[PET-MAD-S 1.6 (machine-learned potential)] Zr5CuPb3 (P63/mcm): volume = 21.9 A^3/atom
[PBEsol] ZrMoN2 (#187): formation energy per atom = -1.06 eV atom⁻¹
[HSE06@PBE] high quartz (SiO2): calculated smallest valence-to-conduction band gap at the same k-point = 7.821 eV [observed: SiO2 (P42/mnm): optical gap = 8.75 eV (single crystal, 290 K, optical absorption threshold)]
[PBEsol] Ru3IrO8 (#12), -1.5% isotropic strain within the (001) plane: electronic DOS in a window of about ±0.4 eV centered on the Fermi energy = 0.561 states/eV per atom, strain energy = 4.490 meV/atom, mean in-plane normal stress in the tension-positive convention = -4.513 GPa
[SCAN] Zr3S2Se4 (P-3m1): calculated band-gap energy = 0.61 eV
[PBE] WNbS3Se, nanosheet: mean nearest-neighbour (NN) spacing = 2.454 angstrom, out-of-plane distance between the outermost atoms = 3.281 angstrom, unit cell dimension a = 3.304 angstrom, length of lattice vector b = 5.735 angstrom, mean bond length between the Nb site and its 6 nearest neighbours = 2.508 angstrom
[MACE-MPA-0 (machine-learned potential)] TaTiN2 (#174), +0.75% isotropic strain within the (0001) plane: strain energy = 1.958 meV/atom, mean in-plane normal stress in the tension-positive convention = 3.856 GPa
[HSE06] MnSe (I-4m2), +2% biaxial strain in the (110) plane, other dimensions held: calculated band-gap energy = 2.85 eV [observed: unstrained MnSe (NaCl type, Fm-3m): band gap = 2.5 eV]
[SevenNet-l3i5 (machine-learned potential)] TaAl (P4/mmm): volume = 16.8 A^3/atom
[SevenNet-0 (machine-learned potential)] SiCO4 (#5): formation energy per atom = -1.86 eV atom⁻¹
[PBEsol] CuZnO2 (#156): mass density = 5.838 g/cc, mean nearest-neighbour (NN) spacing = 1.941 angstrom, unit cell dimension a = 3.179 angstrom, unit cell dimension c = 15.69 angstrom, mean bond length between the Cu site and its 4 nearest neighbours = 1.946 angstrom
[PBEsol] GaAlP2 (#156): bulk modulus B_0 = 86 GPa
[PBE+D3(BJ)] In3GaSe2S2 (#156), -3% biaxial strain parallel to (0001), zero out-of-plane strain: reciprocal of the direction-averaged inverse hole effective mass = 0.275 m_e, strain energy = 15.98 meV/atom, mean in-plane normal stress in the tension-positive convention = -3.339 GPa
[PBEsol] Ge2SSe (R-3m): volume = 20.2 A^3/atom
[revPBE] Nb3AlC2 (#194): volume = 13.7 A^3/atom
[LAK] Zr2TiGeO8 (#8), at 20 gigapascals (remark: doubtful): reciprocal of the direction-averaged inverse hole effective mass = 4.068 m_e